When PdCo3GeSi3 (R3) is calculated with PET-OMat-S (machine-learned potential), the volume is 12.1 Å³ per atom.
When filled skutterudite SmFe4P12 is calculated with DFT (PBE), the lattice constant a is 7.796 Å. Measurements on SmFe4P12 (Im-3) find a = 7.803 Å.
When Cu7Ni (Fm-3m) (-2.4% equibiaxial strain in (001)) is calculated with rSCAN, the calculated band gap is 0.00 eV.
We ran TPSS on TiZr2N3 (P-3m1) and found that its density of states within about 0.2 eV of the Fermi level is 0.353 states/eV per atom.
When a sheet of PbS is calculated with r2SCAN meta-GGA, the ionization potential is 4.60 eV.
We ran AM05 on TaNbN2 (P-6m2) (pressurized to 6 GPa) and found that its density of states within about 0.2 eV of the Fermi level is 0.081 states/eV per atom.
We ran RPBE on In2Ga2PBi3 (Pmm2) (remark: doubtful: it includes the strain energy of another functional's geometry) and found that its energy of formation is -0.03 eV per atom.
When Cd6SSe2Te3 (C2) is calculated with PET-OMAD-S (machine-learned potential), the volume is 24.2 Å³ per atom.
We ran DFT (PBE) on Ga4P2AsSb (I-4) (+0.8% equibiaxial strain in (110)) and found that its mean electron mass is 0.06 electron masses.
We ran r2SCAN meta-GGA on InAlV2O8 (P-3m1) and found that its net moment is 0.00 μB per atom.
We ran DFT (PBEsol) on Al3GaO6 (R3) (at 8 GPa) and found that its change in volume is -3.118 %.
We ran HSE06@PBE on LiYPCl (R3m) (+2.25% equibiaxial strain in (0001)) and found that its calculated band gap is 2.88 eV.
We ran HSE06 hybrid DFT on 6H-SiC (under uniaxial strain of +3% in the [0001] direction, other dimensions fixed) and found that its calculated band gap is 2.80 eV. Measurements on unstrained SiC (6H, P63mc) find a band gap of 2.86 eV (298 K, indirect).
We ran rigid-ion Morse (force field) on MgZnSiO4 (Imma) and found that its volume is 9.5 Å³ per atom.
When SiGe (Cm) is calculated with TPSS (remark: doubtful: it includes the strain energy of another functional's geometry), the energy of formation is 0.03 eV per atom.
When Mg2CdZnO4 (P3m1) (+4.5% shear deformation between [1-100] and [0001]) is calculated with DFT-LDA, the energy relative to the unstrained cell is 2.646 meV/atom and the shear stress is 1.456 GPa.
We ran revPBE on c-BN and found that its hole mass (harmonic mean over directions) is 0.525 m_e.
We ran PBE+D3 on In7AlN8 (Pm) (remark: doubtful: the gap is so narrow that the bands may be crossed or inverted) and found that its calculated smallest direct gap is 0.034 eV.
We ran TPSS on GeScGaSe4 (I-4m2) (on the lattice of GeScSbSe4) and found that its density of states within about 0.2 eV of the Fermi level is 0.322 states/eV per atom.
When KAu3S2 (C2/m) (-1.5% equibiaxial strain in (001)) is calculated with PBE+D3, the mean electron mass is 0.39 electron masses.
When WMo2N3 (P63/mmc) (at 2.5 GPa) is calculated with r2SCAN meta-GGA, the volume is 10.0 Å³ per atom.
When NbAs (P-6m2) is calculated with DFT (PBE) (remark: without LO-TO splitting), the top optical phonon is 258 cm⁻¹. Experimentally, NbAs (body-centred tetragonal, non-centrosymmetric (C4v), I41md) has a highest zone-centre phonon of 275 cm⁻¹ (single crystal, 300 K, Raman spectroscopy).
When Sn3As4 (P6_3/m) is calculated with LAK, the density of states within about 0.4 eV of the Fermi level is 0.250 states/eV per atom.
When CsCdI3 (Pm-3m) is calculated with SevenNet-0 (machine-learned potential) (remark: without LO-TO splitting), the top optical phonon is 80 cm⁻¹.